formula  symmetry  case  measured  functional  remark  result
cubic Mg2TiO4  Fd-3m  with the lattice vectors of Mg2SiO4  unstrained Mg2TiO4 (Fd-3m): static permittivity 16 (ceramic)  PBEsol  -  total (electronic + ionic) dielectric constant 8
cubic Ti3Cu  Pm-3n  -  -  WC  without LO-TO splitting  top zone-centre optical mode 304 1/cm
monoclinic MgMnO2  Cm  -  -  PBE  not the ground state  crystal density 4.136 g/cc; mean nearest-neighbour (NN) spacing 2.053 angstrom; lattice constant a 5.778 angstrom; lattice constant b 2.941 angstrom; c lattice constant 5.261 angstrom; lattice angle β of the conventional cell 92.73 degrees
trigonal Al3PAs2  P3m1  -  -  PBE+D3(BJ)  -  lowest optical-branch frequency at the BZ center (negative for an imaginary mode) 65.61 1/cm
orthorhombic V2WMoS8  Pmm2  (010) biaxial strain, ε_∥ = +1.5%, ε_⊥ = 0  -  PBE+D3(BJ)  -  total energy per atom referenced to zero strain 5.387 meV atom⁻¹; mean in-plane normal stress in the tension-positive convention 3.623 GPa
TaPtS4  -  atomically thin sheet, strained +1.5% along both in-plane axes  -  PBE  -  mean nearest-neighbour (NN) spacing 2.445 angstrom; thickness d from the bottommost to the topmost atom 2.771 angstrom; shortest bond length from S to its first coordination sphere 2.441 angstrom; longest center-to-vertex distance in the S coordination polyhedron 2.503 angstrom
rhombohedral InGaPSb  R3m  -  -  LDA  -  N(E) within ~0.2 eV of E_F 0.145 states/eV per atom
rhombohedral EuSrAsI  R3m  +2.25% shear, axes [1-100] and [0001]  -  PBEsol  -  magnetic moment per atom 1.7 μB/atom
NiCoF2Cl2  Cmmm  -  -  PBEsol  -  largest single-site spin moment (m_max) 2.405 μ_B
tetragonal RbAgSe  I4/mmm  -  -  PBE  -  cell volume per atom 42 A^3/atom
Li2TaNbSe6  R3  -  -  PBE0@PBE  -  calculated E_g^dir 1.652 eV
face-centered cubic Ru  -  -  -  r2SCAN+rVV10  -  N(E) within ~0.2 eV of E_F 1.030 states/eV per atom; mean magnitude of the group velocity on the Fermi surface 7.145 10⁵ m/s
tetragonal MnCoSn4  I422  biaxial ε_∥ = +1.5%, (110) plane  -  PBE  doubtful  cell volume per atom 20 A^3/atom
tetragonal ordered HgS0.25Te0.75  P-4m2  -  -  PET-MAD-S 1.6 (machine-learned potential)  -  C44 16.33 GPa; VRH Poisson's ratio 0.374; polycrystalline P-wave velocity 2.725 km s⁻¹; transverse wave speed c_T in a polycrystalline solid 1.221 km s⁻¹; Debye temperature from elastic constants 127.8 K
rhombohedral Mo3IrO8  R-3  (0001) biaxial strain, ε_∥ = -2.4%, ε_⊥ = 0  -  LDA  -  N(E) within ~0.4 eV of E_F 0.611 states/eV per atom; spin polarization near the Fermi level 15.28 %; largest single-site spin moment (m_max) 0.853 μ_B
YAlO3  R32  -  -  r2SCAN  -  calculated E_g^dir 4.946 eV
trigonal Sb3GaAs4  P3m1  under an applied pressure of 3 GPa  -  PBEsol  -  cell volume per atom 27 A^3/atom
β-Si3N4  -  -  volume 10.40 Å³/atom (295 K, diffraction)  PBEsol  -  cell volume per atom 10 A^3/atom
white tin (Sn)  -  -  volume 27.06 Å³/atom (298 K, diffraction)  PBE  -  cell volume per atom 28 A^3/atom
WMoTe2S2  -  sheet, +1.2% biaxial strain in its plane  -  PBE  -  mean nearest-neighbour (NN) spacing 2.553 angstrom; thickness d from the bottommost to the topmost atom 3.443 angstrom; shortest bond length from S to its first coordination sphere 2.380 angstrom; longest center-to-vertex distance in the S coordination polyhedron 2.422 angstrom
monoclinic Pb3Ti2SnO9  Cm  -2% uniaxial deformation along [001]  -  mBJ  -  calculated band-gap energy 2.9 eV
tetragonal PtO  P4_2/mmc  with the lattice vectors of PdO  unstrained PtO (P42/mmc): highest zone-centre phonon 657 cm⁻¹ (B1g, highest of Raman-active modes only, Raman scattering)  r2SCAN  doubtful: two programs disagree under PBEsol; without LO-TO splitting  top zone-centre optical mode 652 1/cm
tetragonal TaVSe5  I4mm  under an applied pressure of 3 GPa  -  PW91  -  N(E) within ~0.2 eV of E_F 0.601 states/eV per atom; spin polarization near the Fermi level 17.39 %; largest single-site spin moment (m_max) 0.456 μ_B
monoclinic GdHfF7  P2_1  -  -  PBE+U  -  magnetic moment per atom 0.8 μB/atom